First-principles data

Calculations on SnSi2 [Pmna] (uniaxial strain ε = +1% along [010]) with r2SCAN yield a near-Fermi-level density of states (DOS, window half-width ≈ 0.4 eV) of 0.110 states/eV per atom, a strain energy per atom of 0.673 meV per atom and a uniaxial stress (tension positive) of 0.990 GPa.

Calculations on CaTe2O5 [C2/c] with PBEsol yield a D_calc of 4.784 g/cm^3, a ⟨d_NN⟩ of 1.947 Å, an a of 8.556 Å, a unit-cell parameter b of 11.48 Å, a unit-cell parameter c of 5.686 Å and a conventional-cell β of 111.1 deg.

With r2SCAN, we obtain for MgFePd6 [P4/mmm] ((001) biaxial strain, ε = +2%) a near-Fermi-level density of states (DOS, window half-width ≈ 0.2 eV) of 0.744 states/eV per atom, a spin polarization near the Fermi level of -26.78 % and a largest on-site spin moment of 3.461 μB.

With LDA, we obtain for CoPtNi3Al3 [Amm2] a calculated band gap E_g of 0.00 eV.

Calculations on In2Al4As5P [P3m1] (using the Ga2Al4As5P cell parameters) with r2SCAN yield a single-crystal elastic constant C33 of 183.7 GPa, a single-crystal elastic constant C44 of 29.66 GPa, a Voigt-Reuss-Hill Poisson ratio ν_VRH of 0.328, a longitudinal acoustic velocity (polycrystalline average) of 5.668 km/s, a transverse elastic wave velocity in the polycrystal of 2.867 km/s and a Debye temperature derived from elastic moduli of 339.4 K.

With PBEsol, we obtain for A15 trimolybdenum silicide [Pm-3n] (uniaxial strain ε = -4.5% along [001]) a cell volume per atom of 14.0 Å³ per atom. As measured, unstrained Mo3Si (Pm-3n) has a volume of 14.64 Å³/atom (diffraction).

Calculations on CaSiP2O8 [C2/c] with r2SCAN yield a shortest P–X distance (X in the first shell) of 1.501 Å and a distance from phosphorus to the furthest atom in its first coordination sphere of 1.555 Å.

With LDA, we obtain for Ti3Co3IrAl [C2221] (remark: doubtful: the smearing may have much effect on the result) a spin polarization near the Fermi level of 5.16 % and a largest on-site spin moment of 0.518 μB.

With PBEsol, we obtain for Mn3Ga [Pmm2] (remark: doubtful) an E_form of 0.00 eV atom⁻¹.

Calculations on C6I6 [P21/c] (-1.5% biaxial strain in the (001) plane) with r2SCAN+D3(BJ) yield a direction-averaged hole mass m_h (harmonic mean) of 1.231 m₀, a strain energy per atom of 1.008 meV per atom and an average of the two in-plane principal stresses (tension taken as positive) of -0.452 GPa.

Calculations on V4TiC5 [R-3m] with r2SCAN yield a D_calc of 5.672 g/cm^3, a ⟨d_NN⟩ of 2.079 Å, an a of 2.957 Å, a unit-cell parameter c of 36.14 Å and an average of the 6 shortest interatomic distances from the V site of 2.080 Å.

Calculations on 10H-zinc sulfide ([11-20], [1-100] shear strain component = +1.5%) with HSE06 yield a calculated band gap E_g of 3.38 eV. When unstrained ZnS (zincblende, F-43m) is measured, the band gap is 3.85 eV (19 K, measured value quoted from literature).